First-principles data

manganese(III) fluoride [Pm-3m, No. 221] (NSP calculation) was studied in vdW-DF-cx (remark: doubtful: it includes the strain energy of another functional's geometry), where its energy referenced to the solution from a ferromagnetic initial guess equals 1762 meV per Mn atom. Within PET-OMat-S (machine-learned potential), TiNb4Mo5 [P4/mmm, No. 123] is found to have a frequency of the lowest Γ-point optical mode (negative values denote imaginary frequencies) of 33.92 1/cm. Within r2SCAN, Pb4SnS4Te [I4mm, No. 107] is found to have a mean atomic volume of 28.9 A^3/atom. Within HSE06, Lu3Bi3Al2N [Fmm2, No. 42] is found to have a mean atomic volume of 26.3 A^3/atom. Within CAM-B3LYP, CoPTe [P213, No. 198] is found to have a calculated E_g^dir of 4.033 eV. SrSiF [R-3m, No. 166] was studied in r2SCAN, where its mean atomic volume equals 20.1 A^3/atom. Within HSE06, Li2LaNi [Cmcm] (remark: doubtful: it includes the strain energy of another functional's geometry) is found to have a ΔH_f of -0.06 eV/atom. Within SevenNet-l3i5+D3(BJ) (machine-learned potential), BaAl2ZrO6 [R-3] is found to have a frequency of the lowest Γ-point optical mode (negative values denote imaginary frequencies) of 72.27 1/cm. Within rVV10+U, Ca2GdIn9 [I4/mmm, No. 139] is found to have a DOS near E_F (about ±0.4 eV) of 0.486 states/eV per atom, an electron spin polarization in an energy window around E_F of 0.00 % and a maximum local spin moment of 7.200 μ_B. Within HSE06, BaSbTe2F [P4/mmm, No. 123] is found to have a calculated VBM–CBM gap of 0.00 eV. Mn [Fm-3m] (at 10 GPa) was studied in PBEsol, where its mean atomic volume equals 10.0 A^3/atom. Measurements on Mn (I-43m) at ambient pressure find a volume of 12.20 Å³/atom (diffraction). Within r2SCAN, Mn4Pt5 [I4/mmm] is found to have a ΔH_f of -0.57 eV/atom. Within LAK, palladium is found to have a mean atomic volume of 16.3 A^3/atom. In experiments on it, the volume is 14.71 Å³/atom (diffraction). Within optB88-vdW, VNi7Ge2 [I4/mmm, No. 139] (under 2 GPa pressure) is found to have a mean atomic volume of 12.6 A^3/atom. HfWV2Si4 [Pmm2, No. 25] was studied in HSE06, where its calculated VBM–CBM gap equals 0.00 eV. Within TASK, Mn4VFeTi2N2 [I4/mmm, No. 139] (remark: doubtful) is found to have a DOS near E_F (about ±0.2 eV) of 0.309 states/eV per atom, an electron spin polarization in an energy window around E_F of -42.07 % and a maximum local spin moment of 3.121 μ_B. Sc3Hf2N4 [R-3m, No. 166] (ε_[0001] = +0.5%, uniaxial) was studied in r2SCAN, where its strain averaged over the two transverse directions equals -0.072 %. Within WC, NbSn2S2Se4 [P3m1] (+1.2% biaxial strain in the (0001) plane) is found to have a DOS near E_F (about ±0.2 eV) of 0.593 states/eV per atom. Within HSE06, TiMoTaC3 [C2, No. 5] is found to have a DOS near E_F (about ±0.4 eV) of 0.293 states/eV per atom. Within PBEsol+DMFT, Mn4ZnGaC2 [P-6m2, No. 187] is found to have a maximum dynamically screened moment of a d shell in the paramagnetic state of 1.776 μ_B, a largest instantaneous d-electron local moment of 2.525 μ_B and a quasiparticle mass enhancement 1/Z of 4.193. LaReIn5 [P4/mmm, No. 123] was studied in MACE-MPA-0 (machine-learned potential), where its elastic tensor component C44 equals 47.27 GPa, its VRH Poisson's ratio equals 0.258, its polycrystalline P-wave velocity equals 3.670 km s⁻¹, its S-wave velocity of the polycrystalline material equals 2.096 km s⁻¹ and its Θ_D (elastic) equals 236.6 K. ZnN6 [C2, No. 5] (under 6 GPa pressure) was studied in TPSSh, where its calculated VBM–CBM gap equals 3.58 eV. Within PBEsol, CoPdS2 [P-6m2] is found to have a bulk modulus B_0 of 130 GPa. plutonium(III) oxysulfide [P-3m1, No. 164] (ε_[0001] = +2.4%, uniaxial) was studied in MACE-MPA-0 (machine-learned potential), where its E_strain equals 4.620 meV per atom and its σ_uniaxial (tensile > 0) equals 3.606 GPa. Zr2Ti2W3N7 [R3m, No. 160] (constrained to the Zr2Ti2Cr3N7 lattice) was studied in PBEsol, where its nearest-neighbor distance averaged over all atoms equals 2.106 Å and its mean distance between the tungsten site and the 6 closest atoms equals 2.118 Å. Within r2SCAN+D3(BJ), C2H3N5O2 [P212121, No. 19] (remark: doubtful) is found to have a directionally averaged hole effective mass (harmonic mean) of 5.578 m0. CoPt3 [P4/nmm, No. 129] was studied in r2SCAN (remark: doubtful), where its frequency of the lowest Γ-point optical mode (negative values denote imaginary frequencies) equals 42.94 1/cm. Pt5PbP [P4/mmm, No. 123] (biaxial ε_∥ = -2.4%, (110) plane) was studied in PET-OMat-S (machine-learned potential), where its E_strain equals 17.46 meV per atom and its direction-averaged in-plane stress σ_ip (positive for tension) equals -6.812 GPa. Within PET-MAD-S 1.6+D3(BJ) (machine-learned potential), YHCl2 [P63/mmc, No. 194] (ε_[1-100] = +1%, uniaxial) is found to have an E_strain of 0.719 meV per atom and a σ_uniaxial (tensile > 0) of 1.141 GPa. Ca3Sc3Sn2TaO14 [P321, No. 150] (under 12 GPa pressure) was studied in PBEsol, where its calculated E_g^dir equals 3.054 eV. Within r2SCAN, NiPd [Pmma] (at 9 GPa) is found to have a calculated VBM–CBM gap of 0.00 eV. Within HSE06+D3(BJ), TiPt4S4Se6 [P3m1, No. 156] (remark: doubtful: it includes the strain energy of another functional's geometry) is found to have a ΔH_f of -0.63 eV/atom.